* Cu2Ga2S5 [P63/mmc]: rev-vdW-DF2 E<sub>form</sub> -0.50 eV/atom
* tetragonal O<sub>4</sub>Rb<sub>3</sub>Rh [I4/mmm, tetragonal]: revTPSS electronic density of states near the Fermi level (within about 0.2 eV) 0.384 states/eV per atom, spin polarisation of the electronic states near the Fermi level 99.59 %, largest local spin magnetic moment μ<sub>spin</sub> 0.929 μB
* monoclinic C<sub>6</sub>H<sub>8</sub>O<sub>2</sub> [C2/c, monoclinic], at p = 4 GPa: r2SCAN+D3(BJ) a-axis lattice constant 18.97 Å, unit cell dimension b 3.478 Å, lattice parameter c 14.36 Å, density 1.597 g/cm3, mean nearest-neighbour distance 1.096 Å, d<sub>min</sub>(H–first shell) 1.021 Å [measured: C6H8O2 (C2/c): a = 20.01, b = 4.02, c = 15.82 Å (X-ray rotation and precession photographs, on the paper's own axes)]
* monoclinic IPbSbSe<sub>2</sub> [C2/m, monoclinic], at p = 3 GPa: DFT-r2SCAN hole effective mass (harmonic mean over directions) 0.496 m0